YScSi₂O₇ (No. 5) by GW (G₀W₀@PBE) → calculated band gap 7.6 eV
AlBN₂ (No. 156), under 4 GPa pressure by GGA-PBEsol → change in volume -1.537 %
HfZrTi₂O₈ (No. 35), +1% strain along [100], no Poisson relaxation by r²SCAN (remark: doubtful) → mean electron effective mass 3.36 m_e
K₂MgO₂ (No. 71), at the lattice parameters of K₂PdO₂ by GGA-PBEsol (remark: without LO-TO splitting) → highest zone-center phonon frequency 524 cm-1
Ba4HfZr3O12 (Im-3m), -2% biaxial strain in the (001) plane by LDA → mean electron effective mass 0.45 m_e
HgZnS₂ (No. 8), under biaxial strain of +1.5% in the (010) plane, other dimensions fixed by GGA-PBEsol → energy relative to the unstrained cell 4.375 meV/atom, mean in-plane stress, positive in tension 2.190 GPa
SrCaTi₂O₆ (No. 121) by GGA-PBEsol (remark: doubtful) → hole mass (harmonic mean over directions) 1.880 m_e
fluorite-type CoSi₂, uniaxial [111] strain of -2% by PET-MAD-S 1.6 (machine-learned potential) → volume 12 Å³/atom; vs expt.: unstrained CoSi2 (Fm-3m): volume 12.87 Å³/atom (diffraction)
rutile VO₂ by RPBE → density of states within about 0.2 eV of the Fermi level 0.534 states/eV per atom, spin polarisation near the Fermi level 99.47 %, largest spin moment on one atom 1.080 μB
zinc-blende GaAs (F-43m) by GFN1-xTB (tight binding) → volume 24 Å³/atom; vs expt.: volume 22.59 Å³/atom (diffraction)
HfSi₃C₄ (No. 156) by MACE-MPA-0 (machine-learned potential) → lowest optical phonon at the zone centre (negative if imaginary) 32.86 cm⁻¹
Ta₃NbC₄ (No. 65) by optB88-vdW → density of states within about 0.2 eV of the Fermi level 0.328 states/eV per atom
SiGe (No. 44) by SevenNet-0 (machine-learned potential) → bulk modulus 70 GPa
Li4Ag2ZnGe (R3m), +1.5% uniaxial strain along [0001], other dimensions held by SevenNet-0 (machine-learned potential) → energy relative to the unstrained cell 0.788 meV/atom, uniaxial stress, positive in tension 1.019 GPa
zinc-blende InSb (F-43m), +1.2% uniaxial strain along [111] by GGA-PBEsol → calculated band gap 0.0 eV; vs expt.: unstrained InSb (ZnS type, F-43m): band gap 0.17 eV (298 K)
Ti₃V₃C₂N₄ (No. 12) by GGA-PBE → lattice constant a 9.904 Å, lattice constant b 2.975 Å, lattice constant c 8.378 Å, density 5.580 g/cm³, mean distance to the nearest neighbour 2.041 Å, β of the conventional cell 114.8 °